At the PBE0 level, GaBNP (P-6m2) (on the lattice of AlBNP) shows a calculated VBM–CBM gap of 1.09 eV.

At the DFT (r2SCAN) level, Ga2AlAs2Sb (I-4m2) shows a calculated VBM–CBM gap of 0.56 eV.

At the hybrid DFT (HSE06) level, Al2YSc3O9 (P3m1) shows a calculated VBM–CBM gap of 4.49 eV.

At the hybrid DFT (HSE06) level, MgGeTi2O6 (R3) ((11-20) plane strained biaxially by +3%) shows a calculated VBM–CBM gap of 2.61 eV.

At the HSE06@PBE level, gamma-P3N5 (Imm2) shows a calculated VBM–CBM gap of 4.11 eV. In the lab, P3N5 (amorphous) shows an optical gap of 5.1 eV (film, approximate value).

According to DFT (r2SCAN), YSc2InN4 (I-4m2) has a calculated VBM–CBM gap of 1.17 eV.

At the DFT (r2SCAN) level, A15 Cr3Ir (under uniaxial strain of +1.6% in the [110] direction) shows a calculated VBM–CBM gap of 0.00 eV. Measurements on unstrained Cr3Ir (Pm-3n) find a band gap of 0 eV (a metal, no gap).

According to hybrid DFT (HSE06), ordered Mg0.75Zn0.25O (Pm-3m) has a calculated VBM–CBM gap of 4.18 eV.

According to DFT (r2SCAN), Sc4Al3N7 (R-3m) (under biaxial strain of +2% in the (0001) plane, other dimensions fixed) has a calculated VBM–CBM gap of 0.83 eV.

At the DFT-PBEsol level, ordered BaZr0.5Ti0.5O3 (P4/mmm) (under uniaxial strain of -1% in the [001] direction) shows a calculated VBM–CBM gap of 1.86 eV. When unstrained BaZr0.5Ti0.5O3 (alloy, Pm-3m) is measured, the band gap is 3.3 eV (diffuse reflectance).

At the PBE0@PBE level, ordered MgGa0.5Al1.5O4 (Cm) (uniaxial ε_[010] = +1.5%, ε⊥ = 0) shows a calculated VBM–CBM gap of 5.71 eV.

According to r2SCAN0, fluorite ceria ((111) plane strained biaxially by -1%) has a calculated VBM–CBM gap of 4.66 eV. Experiment gives unstrained CeO2 (Fm-3m) a band gap of 3.2 eV (approximate value).

According to DFT-PBEsol, CrCoI4 (Cmmm) (P = 2 GPa) has a calculated VBM–CBM gap of 0.00 eV.

According to r2SCAN+rVV10, MoVP2Br2 (P-6m2) has a calculated VBM–CBM gap of 0.00 eV.

According to hybrid DFT (HSE06), SnMgO2 (Imma) ((001) plane strained biaxially by +2%) has a calculated VBM–CBM gap of 2.49 eV.

At the DFT-PBE level, SrSnZr2O6 (P4/mmm) (P = 4 GPa) shows a calculated VBM–CBM gap of 2.81 eV.

According to HSE06@PBE, ordered In0.5Al0.5Sb (P-4m2) (applied [001]–[110] shear of +3%) has a calculated VBM–CBM gap of 1.19 eV.

At the GW (G0W0@PBE) level, BeZnSeTe (Pmm2) shows a calculated VBM–CBM gap of 2.31 eV.

At the r2SCAN+rVV10 level, ScB7N8 (Pmm2) shows a calculated VBM–CBM gap of 0.00 eV.

According to HSE06@PBE, wurtzite cadmium sulfide (P63mc) has a calculated VBM–CBM gap of 2.00 eV. Measurements on it find a band gap of 2.42 eV (hexagonal).

At the DFT-PBEsol level, ScNb2AsS4 (P-3m1) shows a calculated VBM–CBM gap of 0.00 eV.

According to hybrid DFT (HSE06), AlB5N6 (Amm2) has a calculated VBM–CBM gap of 3.79 eV.

At the DFT-PBE level, NaH (Fm-3m) shows a calculated VBM–CBM gap of 3.76 eV.

At the HSE06@PBE level, BC2N (P2221) (P = 2 GPa) shows a calculated VBM–CBM gap of 3.37 eV. Experiment gives BC2N (phase not stated) at ambient pressure a band gap of 2.0 eV.

According to DFT-PBEsol, PbGeSiN4 (Pm) (constrained to the SnGeSiN4 lattice) has a calculated VBM–CBM gap of 0.50 eV.

According to MS2, YSc2Al2N5 (R3m) has a calculated VBM–CBM gap of 0.64 eV.

At the DFT-PBEsol level, PbCdS2 (Pmn21) (on the lattice of PbCdSe2) shows a calculated VBM–CBM gap of 1.08 eV.

According to optB88-vdW, Hf2ZrSe4Te2 (P3m1) ((0001) plane strained biaxially by +2%) has a calculated VBM–CBM gap of 0.00 eV.

According to r2SCAN+rVV10, Ta3W3N4 (P4mm) (under uniaxial strain of +2.25% in the [001] direction) has a calculated VBM–CBM gap of 0.00 eV.

According to GLLB-SC, ordered Sc0.5Ga0.5N (R-3m) has a calculated VBM–CBM gap of 3.23 eV.

At the HSE06@PBE level, AlB7N8 (Cmm2) (under uniaxial strain of -3% in the [001] direction) shows a calculated VBM–CBM gap of 5.27 eV.

According to DFT-PBE, HfTaN2 (P4/mmm) (constrained to the HfWN2 lattice) has a calculated VBM–CBM gap of 0.00 eV.